DFT results

With DFT (LDA), we obtain for an ultrathin sheet of HfSSe [C2/m] (2-layer slab) an E<sub>vac</sub> − E<sub>CBM</sub> of 5.49 eV.
Calculations on an intermetallic TiTaRu<sub>2</sub>(110) slab [P4/mmm] (4.4 Å slab) with DFT-PBE yield a γ<sub>surf</sub> of 2.18 J m⁻².
With DFT-PBE, we obtain for a pyrite-type IrTe<sub>2</sub>(001) slab (6.5 Å slab) a mean NN distance of 2.646 Å, an extent of the slab's atomic coordinates along the surface normal of 4.969 Å and a closest atom–atom distance of 2.641 Å.
With MS2, we obtain for zinc selenide (ZnSe) a computed bandgap energy of 1.84 eV. When it is measured, the band gap is 2.8 eV (0 K).
With DFT (LDA), we obtain for a Ge<sub>B</sub> center in ScBSe<sub>3</sub> [I-4m2] (1 in every 5, with -1.5% equibiaxial strain parallel to (001) in the ordered crystal's frame) (remark: doubtful: it includes the strain energy of another functional's geometry) an energy of substitution of -0.77 eV.
With AM05, we obtain for L10 NiPt a density of states within about 0.4 eV of the Fermi energy of 1.438 states/eV per atom, a spin polarization near E<sub>F</sub> of -41.36 % and a largest on-site spin moment of 0.764 μB. Measurements on Ni0.5Pt0.5 (alloy, Fm-3m) find an ordered moment of 0.28 μB (for Ni, magnetic diffuse neutron scattering).
Calculations on the (001) surface of Li4RhH4 [I4/m] (6.0 Å film) with DFT-PBEsol yield an extent of the slab's atomic coordinates along the surface normal of 4.020 Å and a closest atom–atom distance of 1.692 Å.
Calculations on an intermetallic PtPd(100) slab [C2/m] (9.1 Å slab) with DFT-PBE yield a γ<sub>surf</sub> of 1.45 J m⁻².
With optB88-vdW, we obtain for an intermetallic LiRuGa<sub>2</sub>(110) slab [Fm-3m] (6.4 Å slab) a density of states within about 0.2 eV of the Fermi energy of 0.485 states/eV per atom.
With DFT-PBEsol, we obtain for In<sub>3</sub>Ga<sub>3</sub>Sb<sub>5</sub>P [P31m] a mean atomic volume of 29.9 A^3/atom.
Calculations on a neutral P vacancy (site 1 of 4) in TaNb3P4 [P1] (24-atom cell, from the pure elements) with MACE-MPA-0 (machine-learned potential) yield a defect formation energy of 3.36 eV.
Calculations on Bi<sub>4</sub>Se<sub>5</sub>S [Pm] with PBE+D3(BJ) yield a ΔE<sub>mix</sub> vs. R-3m Bi<sub>2</sub>S<sub>3</sub> and R-3m Bi<sub>2</sub>Se<sub>3</sub> of 5.541 meV atom⁻¹.